compound & system & observed & theory & calculated lowest direct bandgap [eV] \\
\hline
zinc-blende AlN (110) & film thickness 6.2 Å & AlN (F-43m): smallest direct gap 5.93 eV (film, spectroscopic ellipsometry) & HSE06@PBE & 3.959 \\